DFT results

Compound	Symmetry	Case	experimental value	Functional	Remark	Result
pyrochlore lanthanum dititanate	Fd-3m	under biaxial strain of +2% in the (001) plane, other dimensions fixed	-	MACE-MPA-0 (machine-learned potential)	without LO-TO splitting	maximum zone-center phonon frequency (no LO-TO splitting) 655 cm⁻¹
WS2	-	sheet, +6% uniaxial strain along a shortest lattice vector, other dimensions held	-	GFN1-xTB (tight binding)	-	near-Fermi-level density of states (DOS, window half-width ≈ 0.2 eV) 0.280 states/eV per atom; strain energy 24.31 meV atom⁻¹; uniaxial membrane stress (negative in compression) 4.257 N/m
GePt4Si	P-6m2	-	-	r2SCAN	-	near-Fermi-level density of states (DOS, window half-width ≈ 0.2 eV) 0.425 states/eV per atom
BaSrNb2O6	P4/mmm	-	-	LAK	-	near-Fermi-level density of states (DOS, window half-width ≈ 0.2 eV) 0.270 states/eV per atom
In2LiNaSe4	C222_1	-	-	PET-OMat-S (machine-learned potential)	-	wavenumber of the lowest-lying optical phonon at the Brillouin zone centre (negative if imaginary) 19.79 cm⁻¹
AlGaO3	R3c	(0001) biaxial strain, ε = -2%	-	PBE	-	effective mass of electrons 0.34 m_e
Na2O2Pt	Immm	(001) biaxial strain, ε = -2.4%	-	TPSS	-	effective mass of electrons 0.84 m_e
LiS3Sb	R3c	-	-	PBE	without LO-TO splitting	maximum zone-center phonon frequency (no LO-TO splitting) 314 cm⁻¹
AlGa2N3	P6_3mc	-	-	PBE+D3(BJ)	-	directionally averaged hole effective mass (harmonic mean) 0.552 m_e
HfO4Sn	P-3m1	-	-	PBE+D3(BJ)	doubtful	directionally averaged hole effective mass (harmonic mean) 3.056 m_e
CuO6Sn2Zn	R3	16 GPa	-	PBE	-	cell parameter a 5.252 Å; unit-cell edge length c 13.54 Å; density ρ 7.118 g/cc; average nearest-neighbor distance ⟨d_NN⟩ 2.000 Å; minimum first-shell coordination distance d_min of Sn 2.017 Å; largest Sn–ligand distance in the first coordination shell 2.127 Å
kesterite CZTSe	I-4	-1.5% strain applied along the [001] axis	unstrained Cu2ZnSnSe4 (I-42m): volume 22.93 Å³/atom (diffraction)	PET-OMAD-S (machine-learned potential)	-	cell volume per atom 22.6 A^3/atom
BiGeO6PbTa	F-43m	-	-	WC	doubtful	near-Fermi-level density of states (DOS, window half-width ≈ 0.2 eV) 0.064 states/eV per atom
MoSi6W2	C2/m	-	-	PBEsol	-	minimum first-shell coordination distance d_min of Si 2.584 Å; largest Si–ligand distance in the first coordination shell 2.625 Å
CuInIr4O8	F-43m	-	-	PBE	-	heat of formation -0.52 eV atom⁻¹
SSeW	-	atomically thin sheet	-	r2SCAN	-	E_vac − E_CBM 3.80 eV
AlLaO6Sc2	R3	-	-	MACE-MPA-0 (machine-learned potential)	-	cell volume per atom 12.2 A^3/atom
Ni3S2	R32	+3% biaxial strain in the (0001) plane	-	MACE-MPA-0 (machine-learned potential)	-	wavenumber of the lowest-lying optical phonon at the Brillouin zone centre (negative if imaginary) 123.6 cm⁻¹
Co2FePd	P4mm	(110) biaxial strain, ε = +3.6%	-	PBE	-	strain perpendicular to the (110) plane -4.621 %
CdHgSeTe	R3m	(0001) biaxial strain, ε = +3%	-	Stillinger-Weber (force field)	-	wavenumber of the lowest-lying optical phonon at the Brillouin zone centre (negative if imaginary) 51.61 cm⁻¹
CoMnS2	R-3m	+2% strain applied along the [0001] axis	-	WC	-	near-Fermi-level density of states (DOS, window half-width ≈ 0.2 eV) 0.720 states/eV per atom; avg. Fermi velocity v_F 3.099 10⁵ m/s; spin polarization near E_F -48.52 %; highest spin moment of any atom 3.823 μ_B
Zr6BSnSi	P-62c	-	-	PBEsol	-	heat of formation -0.58 eV atom⁻¹
Mg2O3Zn	P-6m2	+1.2% strain applied along the [1-100] axis	-	PBE	-	strain energy 0.465 meV atom⁻¹; stress along the uniaxial loading direction (positive for tension) 1.190 GPa
Ge2PdPt	Pmm2	lattice fixed to that of PdNiGe2	-	PBE	-	total DOS at the Fermi energy 0.147 states/eV per atom